Computed values

Br4F4Pb3Sn (Cm, No. 8) (uniaxial [010] strain of +1.6%) was studied in optB88-vdW (remark: doubtful: the cells may differ in a second way, such as a distortion that only some of them made, so their differences needn't come from the stated change), where its calculated smallest direct gap equals 2.592 eV. Within N12-SX, β-N4Si3 (+3.38% [0001]/[11-20] shear strain) is found to have a calculated smallest direct gap of 6.313 eV, an E(ε) − E(0) of 4.079 meV per atom and a shear stress component of 3.766 GPa. Experimentally, unstrained N4Si3 (cubic spinel, Fd-3m) has a band gap of 4.8 eV (powder, soft X-ray absorption and emission spectroscopy). HgTe5Zn4 (R3m, No. 160) was studied in HSE, where its calculated smallest direct gap equals 1.279 eV and its direction-averaged hole mass mh (harmonic mean) equals 0.261 m_0. Within HSE, Cs2H4Pd (P42/mnm, No. 136) is found to have a calculated smallest direct gap of 4.199 eV. CuGa3P2Te2 (P-4m2) (on the lattice of CuGa3P2Se2) was studied in HSE, where its calculated smallest direct gap equals 1.046 eV. IrLiSiZr (F-43m, No. 216) was studied in LDA, where its calculated smallest direct gap equals 2.016 eV. Al2BN2P (Imm2, No. 44) was studied in PBEsol0, where its calculated smallest direct gap equals 2.963 eV. Within HSE, InGa2B2N5 (R3m) (at 1.5 GPa) is found to have a calculated smallest direct gap of 2.236 eV. CdCu2SSe3Si (Cm, No. 8) (uniaxial [100] strain of +1.6%) was studied in PBE0, where its calculated smallest direct gap equals 2.308 eV, its E(ε) − E(0) equals 1.273 meV per atom and its axial stress under uniaxial loading (tensile positive) equals 1.181 GPa. Within HSE, Al3As2GaSb2 (P3m1, No. 156) (+2.25% [0001]/[11-20] shear strain) is found to have a calculated smallest direct gap of 0.411 eV, an E(ε) − E(0) of 1.263 meV per atom and a shear stress component of 0.690 GPa. Within GLLB-SC, CdAs2 (I4122) is found to have a calculated smallest direct gap of 1.244 eV. Within LMBJ, Mg3O4Zn (Pm, No. 6) is found to have a calculated smallest direct gap of 4.561 eV. Within rev-vdW-DF2, NaScSeTe (I212121, No. 24) is found to have a calculated smallest direct gap of 2.063 eV. AuAsS2 (Pm) was studied in PBE0, where its calculated smallest direct gap equals 1.906 eV. AsCa2MgP (Cmc21, No. 36) ((010) biaxial strain, ε = +1.6%) was studied in HSE, where its calculated smallest direct gap equals 2.240 eV. CsH2Li (R3m, No. 160) was studied in HSE, where its calculated smallest direct gap equals 3.608 eV.